Simulation summary

Within r²SCAN, Li at the Mg position (LiMg) in HfMgB4 in Pmmm, no. 47 (1/4 substitution) is found to have an electronic density of states near the Fermi level (within about 0.4 eV) of 0.214 states/eV per atom.

Within r²SCAN, O substituting for N in HfZrN2 in P-6m2 (under -1.2% of biaxial strain in the (0001) plane, 5.56% O) is found to have an electronic density of states near the Fermi level (within about 0.4 eV) of 0.251 states/eV per atom.

Within GGA-PBE, AlMn3C in Pm-3m, no. 221 is found to have an electronic density of states near the Fermi level (within about 0.4 eV) of 0.814 states/eV per atom, a spin polarization ratio near the Fermi energy of -29.38 % and a highest spin magnetic moment among all atomic sites of 1.198 Bohr magnetons. Experimentally, it has an ordered moment of 1.25 μB (perovskite type, for Mn).

P2SeS2 in Cm was studied in PBEsol+D3(BJ) (remark: doubtful), where its electronic density of states near the Fermi level (within about 0.4 eV) equals 0.097 states/eV per atom.

Within GGA-PBE, Sb substituting for Si (6-fold site) in NbReSi in P31m (1 in 9) is found to have an electronic density of states near the Fermi level (within about 0.4 eV) of 0.515 states/eV per atom.

Within DFT-LDA, a neutral N interstitial (N_i) in TiN in I4/mmm, no. 139 (-4.5% biaxial strain in the (001) plane, 32-atom supercell) is found to have an electronic density of states near the Fermi level (within about 0.4 eV) of 0.334 states/eV per atom.

Within r²SCAN, neutral antisite C on the S sublattice (CS) in Zr2CS MAX phase (32-atom supercell) is found to have an electronic density of states near the Fermi level (within about 0.4 eV) of 0.243 states/eV per atom.

N at the C position (NC) (site 1 of 6) in TaHfC2 in Cm, no. 8 (x_N = 16.7%) was studied in r²SCAN+rVV10, where its electronic density of states near the Fermi level (within about 0.4 eV) equals 0.263 states/eV per atom.

Within GGA-PBEsol, Ge at the Si position (GeSi) (next to 4 Si) in ordered Si0.5Sn0.5 in P3m1, no. 156 (1/12 substitution) is found to have an electronic density of states near the Fermi level (within about 0.4 eV) of 0.170 states/eV per atom.

Within GGA-PBE, Pt at the Co position (PtCo) in Co3RuSi4 in R3, no. 146 (1/12 substitution) (remark: doubtful) is found to have an electronic density of states near the Fermi level (within about 0.4 eV) of 0.482 states/eV per atom and a spin polarization ratio near the Fermi energy of -22.48 %.

Ru2RhAl3 in P-3m1 was studied in GGA-PBEsol (remark: doubtful), where its electronic density of states near the Fermi level (within about 0.4 eV) equals 0.522 states/eV per atom.

Within PW91, BaSrZrMnO6 in Pmmm (remark: not the ground state) is found to have an electronic density of states near the Fermi level (within about 0.4 eV) of 0.111 states/eV per atom, a spin polarization ratio near the Fermi energy of 70.98 % and a highest spin magnetic moment among all atomic sites of 2.796 Bohr magnetons.

Zn at the Li position (ZnLi) (11-fold site) in Li2Si in R-3m, no. 166 (1/16 substitution) was studied in SCAN, where its electronic density of states near the Fermi level (within about 0.4 eV) equals 0.188 states/eV per atom.

Within GGA-PBE, O at the P position (OP) in Fe2Li2PAs in P4mm, no. 99 (1/4 substitution) is found to have an electronic density of states near the Fermi level (within about 0.4 eV) of 0.501 states/eV per atom, a spin polarization ratio near the Fermi energy of -17.38 %, a net spin magnetization integrated over the cell of 2.8 Bohr magnetons and a highest spin magnetic moment among all atomic sites of 1.003 Bohr magnetons.

Sb at the W position (SbW) in WNbS4 in P-6m2, no. 187 (1/4 substitution) was studied in GGA-PBE (remark: doubtful), where its electronic density of states near the Fermi level (within about 0.4 eV) equals 0.472 states/eV per atom.

Ru3WO8 in R-3, no. 148 was studied in DFT-LDA, where its electronic density of states near the Fermi level (within about 0.4 eV) equals 0.594 states/eV per atom.

NbScS2Se2 in Pm, no. 6 was studied in r²SCAN, where its electronic density of states near the Fermi level (within about 0.4 eV) equals 0.177 states/eV per atom.

Within AM05, face-centered cubic Li is found to have an electronic density of states near the Fermi level (within about 0.4 eV) of 0.496 states/eV per atom, a direction-averaged Drude plasma frequency of 6.579 eV and an orientationally averaged ρλ figure of merit of 9.533 10⁻¹⁶ Ω m². When Li (Im-3m) is measured, the plasma energy is 6.4 eV (by fitting optical data).

Within rVV10, WNbS3Te in P3m1, no. 156 (at a (0001) biaxial strain of +0.8%, indices referred to the ordered structure's axes) (remark: doubtful) is found to have an electronic density of states near the Fermi level (within about 0.4 eV) of 0.426 states/eV per atom.

Within GGA-PBE, Sb at the Bi position (SbBi) in BiCu in P6_3/mmc, no. 194 (1/16 substitution) (remark: doubtful: the average over energy may be far from the value at the Fermi level itself, and can even change the other way) is found to have an electronic density of states near the Fermi level (within about 0.4 eV) of 0.404 states/eV per atom.

Within DFT-LDA, Bi2SnNa in P4/mmm, no. 123 is found to have an electronic density of states near the Fermi level (within about 0.4 eV) of 0.495 states/eV per atom.

Neutral interstitial O (O_i) in ordered Hf0.5Ti0.5Si2 in P-1, no. 2 (36-atom supercell) was studied in r²SCAN, where its electronic density of states near the Fermi level (within about 0.4 eV) equals 0.268 states/eV per atom.

Pd2NiCo in Pmm2, no. 25 was studied in r²SCAN (remark: doubtful: it relaxed to a cell whose proportions differ from the given one's by over 8%), where its electronic density of states near the Fermi level (within about 0.4 eV) equals 0.987 states/eV per atom, its spin polarization ratio near the Fermi energy equals -64.68 % and its highest spin magnetic moment among all atomic sites equals 2.115 Bohr magnetons.

IrO2 in Pa-3 was studied in GGA-PBEsol (remark: doubtful), where its electronic density of states near the Fermi level (within about 0.4 eV) equals 0.615 states/eV per atom.

ReMo3S8 in Pmm2, no. 25 was studied in GFN1-xTB (tight binding) (remark: doubtful: it relaxed to a cell whose proportions differ from the given one's by over 8%), where its electronic density of states near the Fermi level (within about 0.4 eV) equals 0.229 states/eV per atom, its G_VRH equals 19.70 GPa and its Young's modulus (Voigt–Reuss–Hill average) equals 52.45 GPa.

Within r²SCAN, Si2CGe in P3m1, no. 156 is found to have an electronic density of states near the Fermi level (within about 0.4 eV) of 0.131 states/eV per atom.

Pb at the In position (PbIn) (next to 6 In and 6 Sc) in InTaScC in P-6m2, no. 187 (x_Pb = 25%) was studied in GGA-PBE, where its electronic density of states near the Fermi level (within about 0.4 eV) equals 0.338 states/eV per atom.

Ag at the Ni position (AgNi) (site 1 of 2) in Ni3CoSi8 in Cmmm, no. 65 (1/6 substitution) was studied in GGA-PBE, where its electronic density of states near the Fermi level (within about 0.4 eV) equals 0.283 states/eV per atom.

Within GGA-PBE, Co at the Au position (CoAu) in AuSbTe2 in R3m, no. 160 (1/7 substitution) is found to have an electronic density of states near the Fermi level (within about 0.4 eV) of 0.567 states/eV per atom.

Within RPBE, B at the C position (B_C) (next to 6 V) in WV3C4 in Pm-3m, no. 221 (x_B = 25%) is found to have an electronic density of states near the Fermi level (within about 0.4 eV) of 0.523 states/eV per atom.

Within GGA-PBEsol, the neutral O vacancy (VO) (5-fold site) in CuBa2HgO4 in P4/mmm, no. 123 (32-atom supercell) is found to have an electronic density of states near the Fermi level (within about 0.4 eV) of 0.114 states/eV per atom.

Within GGA-PBEsol, I at a substitutional site (ISe) in Se in Pm-3m, no. 221 (1/64 substitution) is found to have an electronic density of states near the Fermi level (within about 0.4 eV) of 0.501 states/eV per atom.